Simulation summary

hcp Mg (space group P63/mmc); DFT-r2SCAN; volume 22.4 Å³ per atom; vs experiment: volume 23.24 Å³/atom (diffraction)
trigonal Sc3Hf2TiC4 (space group P3m1); DFT-r2SCAN; elastic shear modulus 97 GPa; Young's modulus of elasticity 234 GPa
rhombohedral LiSbTe2 (space group R-3m); r2SCAN+rVV10; volume 28.1 Å³ per atom
hexagonal Bi2Ge2Te5; r2SCAN+rVV10; volume 31.1 Å³ per atom
cubic MnFeCo2 (space group Fm-3m); r2SCAN, from the Fermi surface; average plasma frequency 3.20 eV
trigonal YCdGaGe (space group P-3m1), (11-23) facet; DFT-r2SCAN; vacuum work function 4.07 eV
tetragonal LiSr2Co8Al6Si2 (space group P4/mmm); DFT-r2SCAN; total magnetic moment per atom 0.00 μ_B/atom
triclinic CsIn2Te4 (space group P-1); r2SCAN+rVV10; volume 40.9 Å³ per atom
monoclinic GdTaO4 (space group C2/c); DFT-r2SCAN; lowest zone-center optical phonon frequency 65 1/cm
tetragonal Ta2Re (space group I4/mmm), (103) facet; DFT-r2SCAN; vacuum work function 4.80 eV
TiPt5Al (space group P4/mmm); r2SCAN with the RPA's correction; average vacancy-set energy with RPA correction 1.79 eV
AgMgBeAlTe4 (space group P3m1); r2SCAN+rVV10; E_f -0.40 eV/atom
tetragonal SiSe2 (space group P42/nmc); HSE06+D3; volume 23.3 Å³ per atom; vs experiment: SiSe2 (Ibam): volume 28.28 Å³/atom (diffraction)
orthorhombic CsAuO2 (space group Cmcm); DFT-r2SCAN; theoretical direct gap Eg^dir 2.25 eV
cubic Co3VN4 (space group P-43m); DFT-r2SCAN; K0 165 GPa
rhombohedral Sr3Pt2 (space group R-3), (0001) facet; r2SCAN+rVV10; vacuum work function 2.56 eV
monoclinic Gd8AgGa7O24 (space group P21/c); DFT-r2SCAN; K0 183 GPa
KPd2InGe (space group P4/nmm); r2SCAN+rVV10; Wulff-shape surface energy Σγ_hkl A_hkl/ΣA_hkl 0.40 J m⁻²; fraction of the Wulff shape covered by the predominant {hkl} family 62 %; flatness of the Wulff construction 3.06; elongation of the Wulff shape 1; ECS sphericity 0.72; energy of formation for a particle 5 nanometres in size -0.304 eV/atom
monoclinic LaY3Al4O12 (space group Pm); DFT-r2SCAN; volume 10.4 Å³ per atom
InMoO4 (space group P-3m1); DFT-r2SCAN; E_f -1.91 eV/atom
monoclinic BeSi4O9 (space group C2); DFT-HSE06; theoretical direct gap Eg^dir 7.69 eV; volumetric mass density 2.36 g/cm3; formation energy with respect to competing phases 28 meV per atom
orthorhombic LiFeO2 (space group Pnma), (101) facet; DFT-r2SCAN; E_vac − E_VBM 5.00 eV
Bi12MoSb11Te36 (space group P1); r2SCAN+rVV10; volume 33.7 Å³ per atom
monoclinic NaAlSi2N4 (space group Pc); DFT-r2SCAN; volumetric mass density 3.22 g/cm3; formation energy with respect to competing phases 103 meV per atom; cohesive energy per atom 5.36 eV/atom
CdZnBe2Te4 (space group I-4), Sb on Te's site; the study of a defect (r2SCAN+rVV10, against HSE06's band edges, with one trapped carrier's self-interaction removed); defect formation enthalpy at mid-gap EF under the growth conditions most favourable to the defect 0.21 eV
tetragonal Ir2TaO6 (space group P42/mnm); DFT-r2SCAN; volumetric mass density 10.97 g/cm3; formation energy with respect to competing phases 81 meV per atom; cohesive energy per atom 6.04 eV/atom; total density of states (TDOS) at EF 0.20 per eV per atom
cubic CaPd3Se4 (space group Pm-3n), (100) facet; DFT-r2SCAN; surface formation energy 0.63 J m⁻²
orthorhombic Cs3Sb4 (space group Cmcm); DFT-r2SCAN; volume 49.4 Å³ per atom
Ta3Pt (space group Pm-3n); DFT-r2SCAN; volumetric mass density 17.80 g/cm3; cohesive energy per atom 7.85 eV/atom; total density of states (TDOS) at EF 1.23 per eV per atom
AlGeSe (space group R-3m); the study of doping limits (r2SCAN+rVV10, against HSE06's band edges); p-type doping limit above the VBM -0.86 eV
tetragonal UPt6Pb (space group P4/mmm), (100) facet; RPBE; ΔE_H (RPBE) -0.30 eV; ΔE_S (RPBE) -1.17 eV; hydrogen adsorption energy minus sulfur adsorption energy calculated with the RPBE functional 0.88 eV
orthorhombic AlSb (space group Pbam); r2SCAN+rVV10; total magnetic moment per atom 0.00 μ_B/atom